formula	symmetry	system	expt.	functional	remark	result
TaCoSi	F-43m	-	-	PBEsol	-	Poisson's ratio (Hill) 0.268; longitudinal wave velocity of the polycrystalline aggregate 6.096 km/s; polycrystalline transverse sound velocity 3.433 km/s; θ_D from the mean sound velocity 466.2 K
Ag3In2	P-3m1	-	-	HSE06	doubtful: it includes the strain energy of another functional's geometry	E_form 0.0 eV atom⁻¹
Mn2CoAl	F-43m	-3% (110) biaxial strain	-	r2SCAN	-	calculated band gap 0.0 eV
titanium(III) orthophosphate (TiPO4)	Cmcm	-	volume = 11.09 Å³/atom (diffraction)	PBEsol	-	cell volume per atom 11 A^3/atom
Cd4Se3O	P-43m	-	-	vdW-DF-cx	-	polycrystalline transverse sound velocity 1.023 km/s; θ_D from the mean sound velocity 119.3 K
InAlBSb3	P3m1	-	-	MS0	-	near-Fermi-level density of states (DOS, window half-width ≈ 0.2 eV) 0.074 states/eV per atom
Cu3ZnGa2	P4/mmm	-	-	LDA	-	near-Fermi-level density of states (DOS, window half-width ≈ 0.2 eV) 0.230 states/eV per atom
Cs2NaLi3F6	C2	-	-	HSE06	-	calculated band gap 8.9 eV
In5AlAs2Sb4	P3m1	-1% (0001) biaxial strain	-	r2SCAN	-	strain perpendicular to the (0001) plane 0.578 %
MgTaCu4	F-43m	-	-	r²SCAN+SOC	-	calculated band gap 0.0 eV
VMo3	Fm-3m	-	-	PBEsol	doubtful: two programs disagree under PBEsol	intrinsic resistivity at 300 K 5 μΩ cm
YAgSe2	C2	-	YAgSe2 (orthorhombic, AgErSe2 type, P212121): density = 5.79 g/cm³ (X-ray density)	r2SCAN	-	volumetric mass density 5.886 g cm⁻³; average nearest-neighbour interatomic distance 2.745 Å; lattice parameter a 7.092 Å; lattice parameter b 4.223 Å; c-axis length 6.773 Å; β (conventional cell) 99.28 °
GaAl2BP4	Pmm2	4.5 GPa	-	GFN1-xTB (tight binding)	-	cell volume per atom 18 A^3/atom
Ta7W	Cmmm	-	-	HSE06	-	E_form 0.0 eV atom⁻¹
LaAu2In2	I4/mmm	-	-	PBEsol	-	intrinsic resistivity at 300 K 21 μΩ cm
MgTi2Mo	P4/mmm	-	-	LDA	-	cell volume per atom 17 A^3/atom
BaAl2Ge2	Fmmm	-	-	r2SCAN	doubtful: it relaxed to a cell whose proportions differ from the given one's by over 8%	near-Fermi-level density of states (DOS, window half-width ≈ 0.4 eV) 0.201 states/eV per atom
Mg2Cd2Zn2Te5Se	C2	-	-	PBEsol	doubtful	relative permittivity ε_r (electronic contribution, averaged over directions) 7.567; polarization-averaged long-wavelength refractive index 2.751
Ba3Sr3Zn2	Immm	-	-	WC	-	cell volume per atom 39 A^3/atom
Sc4As3Se	Pm-3m	-	-	r²SCAN+SOC	-	E_form -1.7 eV atom⁻¹
Ca2MoO5	C2	-	-	HSE06	-	cell volume per atom 15 A^3/atom
WTi2VC4	R3m	-	-	PBEsol	without LO-TO splitting	maximum zone-center phonon frequency (no LO-TO splitting) 730 1/cm
TiIn	P4/mmm	cell parameters taken from MnIn	-	HSE06	-	calculated band gap 0.0 eV
Ga2AlAsBi2	P3m1	-	-	TM	-	E_form 0.1 eV atom⁻¹
In5AlN6	P-4m2	-	-	TPSSh	-	calculated band gap 0.5 eV
CsHgBrCl2	P2_1/m	-	-	r2SCAN	-	effective mass of electrons 0.73 m₀
SrCd4	I4/mmm	-	-	r2SCAN	-	frequency of the lowest Γ-point optical mode (negative values denote imaginary frequencies) 50.37 1/cm
Ga2MoWO8F2	P-4m2	uniaxial [100] strain of +0.8%	-	PET-OMat-S+D3(BJ) (machine-learned potential)	without LO-TO splitting	maximum zone-center phonon frequency (no LO-TO splitting) 959 1/cm
YInGa2N4	I-4	-3.6% biaxial (001) strain at constant perpendicular cell length	-	WC	-	calculated direct gap E_g,dir 1.925 eV
HfTi2PtAu2Al3	Amm2	-	-	HSE06	-	cell volume per atom 17 A^3/atom
Cs2LiAuF6	I4/mmm	shear strain of +2.25% between the [110] and [001] directions	-	r2SCAN	-	average nearest-neighbour interatomic distance 2.130 Å; shortest bond length from Au to its first coordination sphere 1.940 Å; d_max from Au to its first coordination shell 1.940 Å
MnCo2Ga3	P4/mmm	-	-	HSE06	doubtful	compression modulus 112 GPa